Calculated properties

MACE-MPA-0 (machine-learned potential) gives HfTaSiGe [Pm, No. 6] (remark: without LO-TO splitting) an ω_max(Γ) of 368 cm⁻¹.

r²SCAN gives C15 CaPd2 (pressure: 1.5 GPa) (remark: without LO-TO splitting) an ω_max(Γ) of 258 cm⁻¹.

PBE gives InI (indium monoiodide) [Cmcm, No. 63] (remark: without LO-TO splitting) an ω_max(Γ) of 74 cm⁻¹.

PET-MAD-S 1.6 (machine-learned potential) predicts that Sn3P4 [P6_3/m, No. 176] (remark: without LO-TO splitting) has an ω_max(Γ) of 381 cm⁻¹.

revTPSS predicts that InSb (indium monoantimonide) (under uniaxial strain of +2% in the [001] direction) (remark: without LO-TO splitting) has an ω_max(Γ) of 170 cm⁻¹. In experiments on unstrained InSb (zincblende, F-43m), the highest zone-centre phonon is 179.6 cm⁻¹ (300 K, polarized micro-Raman).

PET-MAD-S 1.6 (machine-learned potential) predicts that zinc-blende Si0.5Ge0.5 (biaxial ε∥ = +0.8%, (110) plane) (remark: without LO-TO splitting) has an ω_max(Γ) of 408 cm⁻¹. In experiments on Si0.5Ge0.5 (diamond-type random alloy, Fd-3m), the highest zone-centre phonon is 490 cm⁻¹ (film, 300 K, Raman scattering).

PBE gives CsCl-type nickel monosilicide (remark: without LO-TO splitting) an ω_max(Γ) of 214 cm⁻¹. As measured, NiSi (Pnma) has a highest zone-centre phonon of 398 cm⁻¹ (film, Raman scattering at room temperature).

EAM (force field) gives Ti2MoPt [Fm-3m] (remark: without LO-TO splitting) an ω_max(Γ) of 230 cm⁻¹.

SevenNet-0 (machine-learned potential) gives ordered Mg0.5Zn0.5SnO3 [R3, No. 146] (remark: without LO-TO splitting) an ω_max(Γ) of 585 cm⁻¹.

PBE gives Y2O3 (yttrium sesquioxide) [P-3m1, No. 164] (keeping the La2O3 lattice) (remark: without LO-TO splitting) an ω_max(Γ) of 406 cm⁻¹. Experiment gives unstrained Y2O3 (Ia-3) a highest zone-centre phonon of 592 cm⁻¹ (powder, Raman).

LDA predicts that ordered Sn0.5Ge0.5Se [Pmc2_1, No. 26] (remark: without LO-TO splitting) has an ω_max(Γ) of 215 cm⁻¹.

PBEsol predicts that GeSi3 [P2/m] (+1.6% biaxial strain in the (001) plane) (remark: without LO-TO splitting) has an ω_max(Γ) of 485 cm⁻¹. Experimentally, Si0.75Ge0.25 (diamond-type random alloy, Fd-3m) has a highest zone-centre phonon of 502 cm⁻¹ (film, 300 K, Raman scattering).